compound & space group & system & method & remark & result & lab value \\
\hline
Zr$_{6}$N$_{5}$ & I4/mmm, no. 139 & - & r²SCAN & the magnetic order is undecided & magnetic moment per atom 0.00 μB per atom & - \\
CaFe3Ti4O12 & R3 & - & r2SCAN+U & the magnetic order is undecided & maximum local magnetic moment 3.43 μB; J$_{s}$ 0.67 T; min(E$_{non}$-FM) − E$_{FM}$ 0.0 meV per magnetic atom & CaFe3Ti4O12 (Im-3): ordered moment 3.78 μB (for Fe, 1.5 K, neutron powder diffraction) \\
Pt$_{3}$Sn$_{2}$Sb & Cmcm, no. 63 & - & r2SCAN+rVV10 & - & D$_{calc}$ 12.90 g/cc; decomposition energy (negative if stable) 5 meV per atom; atomization energy per atom 5.19 eV atom⁻¹; electronic density of states at the Fermi level N(E$_{F}$) 0.38 per eV per atom & - \\
Ru$_{2}$NbGe(331) slab & Fm-3m, no. 225 & - & PBEsol & - & surface energy 1.67 J m-2 & - \\
WMn$_{2}$ & P6$_{3}$/mmc, no. 194 & - & r²SCAN & - & α$_{sol}$ (flat surface) 40 %; luminous transmittance in daylight (10 nm film) 14 %; negative of the ratio of the real to the imaginary part of the permittivity at 633 nm 0.00; reflectance (633 nm) 58 %; average interband ε$_{2}$ from 800 to 2500 nm 50.7; mean absorption cross section per unit volume of a small sphere in water at wavelengths from 700 to 1350 nm 3.5 μm² per μm³ & - \\
Ca2LaInTe4 & I4/mmm & - & r²SCAN & - & volume per atom 34.5 A^3/atom & - \\
KHgCl$_{3}$ & Pnma, no. 62 & - & HSE06 & - & theoretical VBM–CBM gap 3.62 eV & - \\
CoCr(BO$_{3}$)$_{2}$ & R-3, no. 148 & - & r2SCAN+U & - & maximum local magnetic moment 2.46 μB; J$_{s}$ 0.00 T; min(E$_{non}$-FM) − E$_{FM}$ -11 meV per magnetic atom & - \\
CuPt-ordered InGaAs$_{2}$ & - & - & r2SCAN+rVV10 & - & shear modulus of elasticity 36 GPa; Young's modulus E 90 GPa & - \\
MgPtO$_{3}$ & C2/m, no. 12 & - & Boltzmann equation in r2SCAN & - & relative coherence contribution to the lattice thermal conductivity at 300 K (BTE, r2SCAN) 0.92 %; lattice thermal conductivity anisotropy ratio κ$_{max}$/κ$_{min}$ at 300 K (BTE, r2SCAN) 1.65; lattice thermal conductivity along the least conductive direction at 300 K (BTE, r2SCAN) 17.57 W m-1 K-1; r2SCAN Boltzmann-equation mean phonon linewidth relative to frequency at 300 K 1.01 %; directionally averaged lattice contribution to the thermal conductivity at 300 K (DFT, r2SCAN) 24.6 W m-1 K-1 & - \\
rutile-type ZrO$_{2}$ & - & - & r²SCAN & - & theoretical E$_{g}$^dir 4.13 eV & ZrO2 (monoclinic, P21/c): smallest direct gap 5.3 eV (electron energy loss spectroscopy) \\
AuSbTe & P2$_{1}$2$_{1}$2$_{1}$, no. 19 & - & HSE06 & - & theoretical VBM–CBM gap 0.49 eV & - \\
Hf$_{2}$ZrB$_{2}$C$_{2}$ & R3m, no. 160 & spin-orbit: if heavy & Ziman's formula (on r2SCAN's electron-phonon coupling, with PBEsol's spin-orbit correction) & - & temperature coefficient of the phonon-limited resistivity at 300 K 0.507 % per K & - \\
La$_{3}$Sb$_{5}$Te$_{12}$ & R3m, no. 160 & - & HSE06 with spin-orbit coupling & - & conduction-band-edge spin splitting calculated with HSE06 131 meV; Rashba parameter at the conduction band minimum (HSE06) 3.11 eV Å; proportion of Rashba-type spin texture at the CB edge calculated with HSE06 100 %; fraction of the CBM spin texture along a single axis (HSE06) 50 %; overall proportion of CBM spin polarization along one axis from HSE06 50 %; valley splitting at the valence band maximum (HSE06) 0.000 meV & - \\
Pr$_{6}$OsTe$_{2}$ & P-62m, no. 189 & - & linear response in r2SCAN & - & electron-phonon coupling constant λ 0.78 & - \\
MgSiF6 & R-3 & (01-12) surface & r²SCAN & - & ionization potential 10.12 eV & - \\
Zr$_{2}$OsIrSb$_{2}$(001) slab & P-4m2, no. 115 & - & r²SCAN & - & surface energy 1.65 J m-2 & - \\
ScSiS$_{3}$ & R-3, no. 148 & - & r2SCAN+rVV10 & - & volume per atom 21.1 A^3/atom & - \\
ScTi2W2MoC6 & P63/mmc & - & r²SCAN & - & ΔH$_{f}$ -0.56 eV atom⁻¹ & - \\
TlIn2S4 & I-4 & - & r²SCAN & - & Fermi velocity (RMS average) 2.75 10⁵ m/s; plasma frequency along the a axis 2.21 eV; b-axis plasma energy ħω_p 2.21 eV; plasma frequency for light polarized along c 0.86 eV & - \\
LiCaMgAlS$_{4}$ & Pc, no. 7 & - & PBEsol & - & maximum thickness-shear electromechanical coupling coefficient k² 48.8 %; maximum effective transverse piezoelectric coefficient e$_{31}$,f 3.00 C m⁻²; highest thin-film figure of merit for energy harvesting (e31,f²/ε) 34.8 GPa & - \\
Li$_{2}$BiAuO$_{4}$ & I4/mcm, no. 140 & - & HSE06 & - & theoretical VBM–CBM gap 1.41 eV & - \\
NiCuBe2 & Fm-3m & - & phonons alone in r2SCAN, at 300 K & - & mean free path of conduction electrons at 300 K with the r2SCAN meta-GGA 12.1 nm & - \\
MgHg$_{4}$S$_{5}$ & I-4m2, no. 119 & - & r2SCAN+rVV10 & - & bulk elastic modulus 62 GPa & - \\